* TaTiSi2 (Cmmm): DFT-r2SCAN (remark: without LO-TO splitting) highest phonon wavenumber at q = 0 (without LO–TO splitting) 382 cm-1
* MoTiZrN₃ (P3m1, trigonal): PET-OMat-S (machine-learned potential) (remark: without LO-TO splitting) highest phonon wavenumber at q = 0 (without LO–TO splitting) 549 cm-1
* GeHfO2S (P4/mmm): SevenNet-0 (machine-learned potential) (remark: without LO-TO splitting) highest phonon wavenumber at q = 0 (without LO–TO splitting) 539 cm-1
* NbScSr₂O₆ (P4/mmm, tetragonal): SevenNet-0 (machine-learned potential) (remark: without LO-TO splitting) highest phonon wavenumber at q = 0 (without LO–TO splitting) 757 cm-1
* spinel Y2CdS4 (Fd-3m), at 1.5 GPa: DFT-PBEsol (remark: without LO-TO splitting) highest phonon wavenumber at q = 0 (without LO–TO splitting) 343 cm-1
* SnAlAu₂ (P-6m2, hexagonal), -2.25% uniaxial strain along [0001], other dimensions held: PET-OMat-S (machine-learned potential) (remark: without LO-TO splitting) highest phonon wavenumber at q = 0 (without LO–TO splitting) 191 cm-1
* Al₂CuPt (P4/mmm, tetragonal): DFT-r2SCAN (remark: without LO-TO splitting) highest phonon wavenumber at q = 0 (without LO–TO splitting) 319 cm-1
* 4H-carborundum, -2.4% uniaxial strain along [0001], other dimensions held: PET-OMat-S (machine-learned potential) (remark: without LO-TO splitting) highest phonon wavenumber at q = 0 (without LO–TO splitting) 942 cm-1 [experiment: unstrained SiC (3C (zinc blende), F-43m): highest zone-centre phonon 797.5 cm⁻¹ (292 K, FTIR reflectance)]
* rock-salt columbium carbide: DFT-PBE (remark: without LO-TO splitting) highest phonon wavenumber at q = 0 (without LO–TO splitting) 517 cm-1 [experiment: zone-centre TO phonon 17 THz, or 567 cm⁻¹ (zone-centre optical mode, TO and LO not distinguished)]
* NbTaNa₂O₆ (P4/m, tetragonal): MACE-MPA-0 (machine-learned potential) (remark: without LO-TO splitting) highest phonon wavenumber at q = 0 (without LO–TO splitting) 880 cm-1
* TaZrSi₂ (Pmc2₁, orthorhombic): PET-MAD-S 1.6 (machine-learned potential) (remark: without LO-TO splitting) highest phonon wavenumber at q = 0 (without LO–TO splitting) 445 cm-1
* MgZnSi2O6 (Cm): rigid-ion Morse (force field) (remark: without LO-TO splitting) highest phonon wavenumber at q = 0 (without LO–TO splitting) 961 cm-1